DFT results

1. MnPt2Se6 [P-31m]: HSE06 theoretical VBM–CBM gap 0.0 eV
2. monoclinic Zn8WP8Se7S16 [Cm]: HSE06 theoretical VBM–CBM gap 1.3 eV
3. orthorhombic Bi3TaO7 [C2221]: HSE06 theoretical VBM–CBM gap 3.4 eV
4. rhombohedral LaGaSe2 [R-3m]: DD-r²SCANH with spin-orbit coupling theoretical VBM–CBM gap 1.7 eV
5. GeSCl2 [Pnna]: HSE06 theoretical VBM–CBM gap 4.2 eV
6. hexagonal Hf2Ge [P-62m]: HSE06 theoretical VBM–CBM gap 0.0 eV; vs experimental value: Hf2Ge (I4/mcm): band gap 0 eV (metallic, no gap)
7. triclinic Cu2ZnSiTe2Se2 [P1]: HSE06+D3 theoretical VBM–CBM gap 1.9 eV
8. tetragonal Zn2GeS4 [I-42m]: HSE06 theoretical VBM–CBM gap 3.6 eV
9. NaSrBr3 [Cmcm]: HSE06 theoretical VBM–CBM gap 5.3 eV
10. orthorhombic AgZn2BO4 [Pmn21]: HSE06 theoretical VBM–CBM gap 2.4 eV
11. rhombohedral Bi2SiS4 [R-3m]: HSE06+D3 theoretical VBM–CBM gap 0.8 eV
12. orthorhombic HfZr4N6 [Cmcm]: HSE06 theoretical VBM–CBM gap 0.0 eV
13. hexagonal ScBr3 [P63/mmc]: r²SCAN+rVV10 theoretical VBM–CBM gap 2.4 eV; vs experimental value: ScBr3 (R-3): optical gap 3.5 eV (p to d band edge, approximate, optical absorption)
14. triclinic AgHf8Zr7O32 [P1]: HSE06 theoretical VBM–CBM gap 1.7 eV
15. monoclinic InGa2AlO6 [C2/m]: HSE06 theoretical VBM–CBM gap 4.1 eV
16. cubic Rh7Ge [Fm-3m]: r²SCAN theoretical VBM–CBM gap 0.0 eV